Sc₅Si₃ (P6₃/mcm)
functional: LDA
lattice constant a: 7.754 Å
lattice constant c: 5.689 Å
observed: a = 7.861, c = 5.812 Å (Mn5Si3 type)

alpha-NaVO3 (C2/c)
functional: PBE+U
calculated least direct gap: 3.33 eV
observed: band gap = 3.1 eV (powder, 295 K, diffuse reflectance)

pyrophanite (MnTiO3) (R-3), on the r2SCAN+U structure
functional: HISS
calculated least direct gap: 4.41 eV

orthorhombic S₂Si
functional: vdW-DF2
lattice constant a: 5.612 Å
lattice constant b: 9.927 Å
lattice constant c: 5.702 Å
observed: a = 5.564 Å (structure determination, on the paper's own axes)